When K2Ga3 in I4/mmm is calculated with DFT-PBE, the calculated bandgap is 0.32 eV. When an ultrathin sheet of MoSeTe in P-3m1 (layer number N = 1) is calculated with HSE06@PBE, the calculated bandgap is 1.82 eV. When Mg5ZnO6 in Cmmm is calculated with DFT-HSE06, the calculated bandgap is 4.65 eV. We ran HSE06@PBE on β-quartz GeO2 in P6_222 and found that its calculated bandgap is 5.13 eV. In experiments on GeO2 (rutile, P42/mnm), the band gap is 4.6 eV. When the TiMo4(110) surface in I4/m (t_film = 10.0 Å) is calculated with DFT-PBE, the calculated bandgap is 0.00 eV. We ran HSE06@PBE on ordered YIn0.5Ga0.5AlN3 in P1 and found that its calculated bandgap is 3.43 eV. We ran DFT-r2SCAN on the ordered Ta0.25Nb0.75S2(100) surface in Cmmm (t_film = 8.5 Å) and found that its calculated bandgap is 0.00 eV. We ran DFT-HSE06 on diamond cubic Si in Fd-3m and found that its calculated bandgap is 1.19 eV. Experimentally, it has a band gap of 1.1 eV (diamond cubic). We ran MS2 on a sheet of WMoSTe3 in Pmc21 (1 layer) and found that its calculated bandgap is 1.13 eV. When an ultrathin sheet of WS2 is calculated with HSE06@PBE, the calculated bandgap is 2.56 eV. We ran DFT-HSE06 on an ultrathin sheet of GeSb2Se2Te2 in R3m (layer number N = 1) (remark: doubtful: the step to a band edge, which was taken from another method's bands, may not hold here) and found that its calculated bandgap is 0.82 eV. When rock salt ZnO is calculated with PBE0@PBE, the calculated bandgap is 3.45 eV. Experiment gives ZnO (P63mc) a band gap of 3.4 eV. When Sc2TiSiO7 in Cm is calculated with DFT (LDA), the calculated bandgap is 4.16 eV. When the (100) surface of Al5P2As3 in I-4m2 (7.9 Å film) is calculated with DFT-HSE06, the calculated bandgap is 1.84 eV. When the Mn2FeNi(110) surface in P4/mmm (t_film = 4.0 Å) is calculated with DFT-PBEsol, the calculated bandgap is 0.00 eV. When an ultrathin sheet of SnO is calculated with DFT-HSE06 (remark: doubtful: the cells may differ in a second way, such as a distortion that only some of them made, so their differences needn't come from the stated change), the calculated bandgap is 3.71 eV.